When TlCl (CsCl structure, Pm-3m) is measured, the smallest direct gap is 3.41 eV (4.2 K, X6+ to X6-). When TlCl (Pm-3m) is measured, the band gap is 3.2 eV (single crystal, luminescence excitation spectra). Within HSE06, TlCl in No. 63 is found to have a calculated least direct gap of 3.06 eV and a calculated band gap with spin-orbit coupling of 2.81 eV.
double perovskite Ba2InTaO6 was studied in r²SCAN (on a learned potential's structures, which DFT didn't relax again where its forces were small, with any size correction from that potential's own relaxations), where its migration barrier for interstitial Cu along the easiest path equals 0.949 eV.
ThNI in No. 129 was studied in r²SCAN+rVV10, where its volume equals 26.2 Å³/atom.
V3Sb4 in No. 12 was studied in r²SCAN+rVV10, where its largest atomic moment equals 1.91 μB, its magnetisation equals 0.00 T, its size of the spin polarisation at Fermi level equals 0.00 % and its lead of parallel spins over the best other order equals -46 meV per magnetic atom.
Within r2SCAN, Sm8Pd7PbSb16 in No. 119 is found to have a shear modulus of 30 GPa and a Young's modulus of 80 GPa.
Within r²SCAN, against HSE06's band edges, interstitial C in Dy2O3 in P-3m1 (remark: 4f levels left out) is found to have a defect's donor level, below the conduction-band bottom of 3.15 eV, a defect's acceptor level, above the valence-band top of 3.70 eV and a defect's deepest level, from the nearer band edge of 2.60 eV.
Sr2SeBr2 in No. 164 was studied in r²SCAN+rVV10, where its volume equals 33.7 Å³/atom.
Within LDA, RbBaMn4As4 in No. 123 (compare: elements) is found to have a volume in LDA of 19.85 Å³ per atom, a formation energy in LDA of -0.388 eV per atom and a largest moment on an atom in LDA of 2.25 μB.
ZrVGe in No. 139 was studied in r²SCAN+rVV10, where its calculated band gap equals 0.00 eV.
BiScSe3 in P21/m was studied in G0W0@r²SCAN (with r²SCAN's spin-orbit coupling added), where its calculated least direct gap by G0W0 with spin-orbit coupling equals 1.72 eV and its calculated excess of the least direct gap over the band gap by G0W0 with spin-orbit coupling equals 0.49 eV.
CsCeCuTe4 in No. 129 was studied in r²SCAN+rVV10, where its net magnetic moment equals 0.00 μB/atom.
A neutral missing Te atom in Y3SnTe2 in No. 15 (μ_Te at the Te-rich limit) was studied in r²SCAN+rVV10, where its formation energy equals 4.36 eV.
Within r2SCAN, the (0001) surface plane of Ir3Zn in No. 194 is found to have a work function of 4.95 eV.
PaZnGe2 in No. 123 was studied in r2SCAN, where its bulk modulus equals 109 GPa.
Nb5Cu in No. 123 was studied in r2SCAN, where its volume equals 17.0 Å³/atom.
The (101) surface plane of pirquitasite (Ag2ZnSnS4) in No. 82 was studied in r²SCAN+rVV10, where its surface energy equals 0.54 J/m2.
Ag8Hg4Ge3NbTe8S8 in C2 was studied in r²SCAN+rVV10, where its volume equals 26.8 Å³/atom.
Within band alignment (HSE06, as a correction to r²SCAN+rVV10), the (111) surface plane of Cs2NaRhF6 in No. 225 (remark: about 1.0 eV more on a face of like energy) is found to have a limiting margin for splitting neutral water by HSE06 at the most stable face of 0.25 eV.
TaNb8 in I4/mmm was studied in PBEsol, where its formation energy equals 0.00 eV/atom.
Within HSE06, Sr3WO6 in Cc is found to have a calculated least direct gap of 4.67 eV, a density of 6.29 g/cm³ and an energy above competing phases of -34 meV/atom.
Within r²SCAN, from the Fermi surface, Ti2Ge3Si in No. 20 is found to have a mean plasma frequency of 4.86 eV.
WMo7Br16Cl8 in No. 8 was studied in r²SCAN+U+rVV10, where its calculated band gap with spin-orbit coupling equals 2.86 eV.
MgCdSn2P4 in No. 82 was studied in r2SCAN, where its volume equals 25.2 Å³/atom.
Ta2NbS6 in No. 12 was studied in r2SCAN, where its elongation of the equilibrium shape equals 1.01 and its share of the equilibrium shape on its main form of face equals 79 %.
Tm3CrO6 in R-3 was studied in r²SCAN+U (remark: 4f moments left out; the magnetic order is undecided), where its largest atomic moment equals 2.50 μB, its magnetisation equals 0.27 T and its lead of parallel spins over the best other order equals 0.0 meV per magnetic atom.
Within DD-r²SCANH with spin-orbit coupling, Zr3GeO8 in I-42m is found to have an excess of the least direct gap over the band gap by DD-r2SCANH of 0.19 eV.
Within r2SCAN, Fe5Sn in No. 65 is found to have a calculated band gap of 0.00 eV.
The (001) surface plane of MgHf4N5 in No. 87 was studied in RPBE, where its adsorption energy of H by RPBE equals -0.33 eV.
YIn3S6 in No. 11 was studied in HSE06, where its calculated band gap equals 1.99 eV.
Within r2SCAN, the (10-10) surface plane of Mg3ZrCu8 in No. 156 is found to have a surface energy of 1.49 J/m2.
Within r2SCAN, the (110) surface plane of TaCo2B2 in No. 139 (non-spin-polarized) is found to have a surface energy of 3.40 J/m2.
Cu4FeSe4 in No. 121 was studied in r2SCAN, where its net magnetic moment equals 0.44 μB/atom.